DFT results

[DFT (PBEsol)] PtCoOSe (space group R3m), (11-20) surface, 6.1 Å film: E_vac − E_CBM = 4.95 eV
[WC] cubic double perovskite Ba2YTaO6, Sn at the Ta position, 1 in every 4 substituted (remark: doubtful): total spin moment per cell = 0.282 μB, maximum spin magnetic moment on a single atom = 0.025 μB
[SevenNet-l3i5+D3(BJ) (machine-learned potential)] wurtzite AlP: average volume per atom = 20.3 Å^3/atom
[r2SCAN+rVV10] Zr2Fe (space group I4/mcm, tetragonal): DOS near E_F (about ±0.4 eV) = 0.973 states/eV per atom
[DFT (PBE)] (10-10) CuTiSn surface (space group P63mc, hexagonal), slab thickness = 11.5 Å: calculated electronic band gap = 0.00 eV
[vdW-DF2] Cu7Zn (space group P2/m, monoclinic), neutral Zn vacancy defect, Zn-rich environment, 32 atoms per supercell (remark: doubtful: it includes the strain energy of another functional's geometry): formation energy = 0.14 eV
[DFT (PBEsol)] In3As2Sb (space group Imm2), (100) surface, 8.9 Å film (remark: doubtful: it includes the strain energy of another functional's geometry): surface energy per unit area = 0.50 J/m²
[DFT (PBEsol)] cubic BaRuO3: magnetization M = 0.30 Bohr magnetons per atom [experimental value: saturation moment per atom = 0.16 μB (3C cubic perovskite)]
[DFT (PBE)] PdHg, (110) film, about 11 Å thick, with In for the outermost Hg: WF = 4.24 eV
[DFT (PBE)] CaMnAsBi (space group I-4m2), Fe substituting for Mn, under +3% of biaxial strain in the (001) plane (on the ordered crystal's own axes), 1 in 10: total spin moment per cell = 0.940 μB, maximum spin magnetic moment on a single atom = 3.579 μB
[hybrid DFT (HSE06)] zinc-blende SiGe (space group F-43m), (110) surface, 7.9 Å film, hydrogen-capped: calculated electronic band gap = 1.99 eV [experimental value: Si0.5Ge0.5 (alloy, amorphous): optical gap = 1.45 eV (film, hydrogenated a-Si,Ge:H, about 50 at.% Ge, glow discharge, Tauc plot)]
[SevenNet-l3i5 (machine-learned potential)] Li2CaSi (space group P4/mmm, tetragonal) (remark: without LO-TO splitting): highest optical phonon frequency at Γ = 380 1/cm
[HSE06@PBE] ordered Hf0.5Zr0.5O2 (space group P-4m2, tetragonal), neutral O vacancy defect (next to 2 Zr), (001)-oriented, in-plane biaxial strain of +2.4%, supercell size 24 atoms: calculated widest DOS gap near the Fermi level E_F = 3.472 eV, calculated energy gap between occupied and unoccupied states = 1.994 eV
[AM05] stishovite (SiO2) (space group P42/mnm): calculated widest DOS gap near the Fermi level E_F = 5.400 eV, calculated energy gap between occupied and unoccupied states = 5.400 eV [experimental value: optical gap = 8.75 eV (single crystal, 290 K, optical absorption threshold)]
[rev-vdW-DF2] MnFe2Co (space group P4mm, tetragonal): magnetization M = 1.99 Bohr magnetons per atom
[PBE+D3] As2Se3 (space group R-3m, rhombohedral), sheet, 2-layer stack: E_vac − E_CBM = 4.74 eV
[HSE06@PBE] HfO2 (space group P42/nmc), (100) surface, 5.3 Å film: calculated lowest direct bandgap = 4.207 eV [experimental value: bulk HfO2 (phase not stated): smallest direct gap = 5.9 eV]
[DFT (PBEsol)] (100) NbPSe surface (space group Immm, orthorhombic), slab thickness = 6.9 Å: WF = 4.82 eV
[DFT (PBEsol)] NiAu (space group C2/m), (001) surface, 17.1 Å film: magnetization M = 0.23 Bohr magnetons per atom
[HSE06@PBE] rutile SnO2 (space group P42/mnm), (100) surface, 9.5 Å film: E_vac − E_CBM = 6.35 eV [experimental value: SnO2 (P42/mnm): electron affinity = 4.3 eV]
[GFN1-xTB (tight binding)] Si6CGe5 (space group P3m1, trigonal), neutral Ge on the Si site (site 2 of 6), 36 atoms per supercell: DOS near E_F (about ±0.4 eV) = 0.096 states/eV per atom
[PBE+D3(BJ)] VSnSe4 (space group P2/m, monoclinic), sheet, 2-layer stack: DOS near E_F (about ±0.2 eV) = 0.477 states/eV per atom, DOS spin polarization near E_F = 57.42 %
[DFT (PBE)] B6PN5 (space group P31m, trigonal), neutral O interstitial, 36-atom supercell, referenced to the pure elements (remark: doubtful: it includes the strain energy of another functional's geometry): formation energy = 3.97 eV
[DFT (PBE)] Sr2NCl (space group R-3m, rhombohedral), O at the N position, +1% (0001) epitaxial strain, dopant fraction 1/7: calculated widest DOS gap near the Fermi level E_F = 1.780 eV, calculated energy gap between occupied and unoccupied states = 0.000 eV
[DFT (PBE)] millerite (NiS) (space group R3m), (11-20) surface, 4.7 Å film: surface energy per unit area = 0.74 J/m²
[DFT (PBEsol)] (010) CdHg2Zn2Te5 surface (space group Imm2, orthorhombic), slab thickness = 8.9 Å: surface energy per unit area = 0.23 J/m²
[rev-vdW-DF2] Ti2CTe2 (space group Fmmm): unit-cell parameter a = 5.847 angstrom, cell parameter along the b axis = 5.848 angstrom, c lattice constant = 13.08 angstrom, crystallographic density D_x = 5.390 g/cm³, average nearest-neighbour interatomic distance = 2.381 angstrom, mean interatomic distance between tellurium and its 4 nearest neighbouring atoms = 2.850 angstrom
[revPBE] Cu4InGaAl2O8 (space group P2/m, monoclinic): m_e* = 0.52 m₀
[DFT (LDA)] In3Sn (space group I4/mmm) (remark: doubtful: it includes the strain energy of another functional's geometry): ΔE_f = 0.06 eV/atom
[DFT (LDA)] (110) CrB4 surface (space group Immm, orthorhombic), slab thickness = 4.8 Å (remark: doubtful): WF = 5.47 eV
[PET-OMat-S (machine-learned potential)] NbW2MoSi8 (space group Cmmm, orthorhombic): wavenumber of the lowest-lying optical phonon at the Brillouin zone centre (negative if imaginary) = 107.5 1/cm
[DFT (PBE)] (100) Zr3Si2 surface (space group P4/mbm, tetragonal), slab thickness = 10.7 Å: DOS near E_F (about ±0.2 eV) = 1.002 states/eV per atom